Simulation summary

monoclinic CsKAuSb (P2_1/m, monoclinic); DFT-PBEsol (remark: doubtful); static dielectric constant: 13.0
Rb2KTcO4 (I-4); DFT (r2SCAN); static dielectric constant: 8.3
Mg3ZnSTe3 (R3m); DFT-PBEsol; static dielectric constant: 8.9
monoclinic Sr2Hf3O8 (C2/m, monoclinic), at p = 4.5 GPa; DFT-PBEsol; static dielectric constant: 13.8
rhombohedral NaScBi2O6 (R3, rhombohedral), under biaxial strain of +3% in the (0001) plane, other dimensions fixed; r2SCAN+D3(BJ) (remark: doubtful); static dielectric constant: 28.2
monoclinic Ba2HgO2Br2 (C2/m, monoclinic), under uniaxial strain of +2.4% in the [001] direction, other dimensions fixed; DFT (r2SCAN); static dielectric constant: 10.5
monoclinic ordered AuTe0.5S1.5 (Cc, monoclinic); DFT (r2SCAN); static dielectric constant: 9.9
trigonal K2BaO2 (P-3m1, trigonal); DFT-PBEsol; static dielectric constant: 23.3
monoclinic Li4H2O2BrCl (Pm, monoclinic); DFT (r2SCAN); static dielectric constant: 12.3
gamma-dicalcium silicate; r2SCAN+D3(BJ); static dielectric constant: 7.5
monoclinic Zn5CdS4Te2 (Cm, monoclinic); DFT-PBEsol (remark: doubtful); static dielectric constant: 10.6
rhombohedral Y3ScO6 (R-3, rhombohedral), uniaxially strained by +2% along [11-20]; DFT (r2SCAN); static dielectric constant: 13.5
cubic Mg2SiO4 (magnesium orthosilicate) (Fd-3m, cubic), (001) biaxial strain, ε = -2.4%; DFT (r2SCAN); static dielectric constant: 7.3; vs expt.: unstrained Mg2SiO4 (forsterite, Pnma): static permittivity 6.2 (at 1 MHz)
monoclinic MgPbCdO2ICl (Cm, monoclinic); DFT (r2SCAN); static dielectric constant: 14.1
cubic calcium hexafluorozirconate, (001) biaxial strain, ε = +0.8%; DFT (r2SCAN); static dielectric constant: 5.4
NaCl-type thallium iodide; SOGGA; static dielectric constant: 17.4; vs expt.: TlI (orthorhombic, Cmcm): static permittivity 20.7 (293 K, at 10 kHz)
monoclinic La3Tl3S3Te2Se (Cm, monoclinic); DFT-PBEsol; static dielectric constant: 20.9
monoclinic InWN3 (P2_1/m, monoclinic); DFT-PBEsol; static dielectric constant: 25.3
triclinic ordered CuGa0.5Al0.5S1.5Se0.5 (P1, triclinic); DFT-PBEsol (remark: doubtful); static dielectric constant: 10.4
ScBiO3 (Cc); DFT (r2SCAN); static dielectric constant: 35.9
monoclinic ordered Mg0.25Zn0.75Se0.5Te0.5 (Cm, monoclinic); DFT-PBEsol (remark: doubtful); static dielectric constant: 10.1
monoclinic CaWO4 (calcium tungstate) (P2/c, monoclinic), (100) biaxial strain, ε = -0.8%; DFT-PBEsol; static dielectric constant: 14.9; vs expt.: unstrained CaWO4 (I41/a): static permittivity 10.7 (powder, microwave permittivity measurement)
SiO2 (Ibam); DFT (r2SCAN); static dielectric constant: 4.4; vs expt.: SiO2 (amorphous, silica glass): static permittivity 3.8 (298 K)
Sc3In3AlGaN8 (P2/m); DFT-PBEsol; static dielectric constant: 60.1